formula, symmetry, method, result, measured
Ti2CrTe6, "P-3m1, trigonal", r2SCAN+rVV10, saturation magnetisation μ_0M_s 0.12 T; spin polarisation at the Fermi level 16 %, -
MoNpNaO6, "P-31c, trigonal", r²SCAN, saturation magnetisation μ_0M_s 0.19 T; spin polarisation at the Fermi level 100 %, -
CeLiI3, "P2_1/m, monoclinic", r2SCAN+U, saturation magnetisation μ_0M_s 0.12 T, -
Cd2EuP2, "P-3m1, trigonal", r²SCAN, saturation magnetisation μ_0M_s 0.70 T, "saturation moment per atom = 1.38 μB (trigonal CaAl2Si2-type, 1.8 K, magnetometry)"
PaInNaCl6, "P-31c, trigonal", r2SCAN+rVV10, saturation magnetisation μ_0M_s 0.041 T, -
La3YMg, C2/m, r²SCAN, saturation magnetisation μ_0M_s 0.024 T; spin polarisation at the Fermi level -1 %, -
CrMnN2, "I-42d, tetragonal", r²SCAN, saturation magnetisation μ_0M_s 0.52 T; spin polarisation at the Fermi level 79 %, -
CuMnBr4, P2, r2SCAN+U+rVV10, saturation magnetisation μ_0M_s 0.31 T; spin polarisation at the Fermi level 100 %, -
LiVS2O8, "P1, triclinic", r2SCAN+U, saturation magnetisation μ_0M_s 0.16 T, -
RbK3Pd2P2, Pm, r2SCAN+rVV10, saturation magnetisation μ_0M_s 0.057 T; spin polarisation at the Fermi level -40 %, -
Ti4AcCa3O12, "Pm, monoclinic", r2SCAN+U, saturation magnetisation μ_0M_s 0.050 T; spin polarisation at the Fermi level 97 %, -
CoFeV6, "P4/mmm, tetragonal", r²SCAN, saturation magnetisation μ_0M_s 0.090 T; spin polarisation at the Fermi level -52 %, -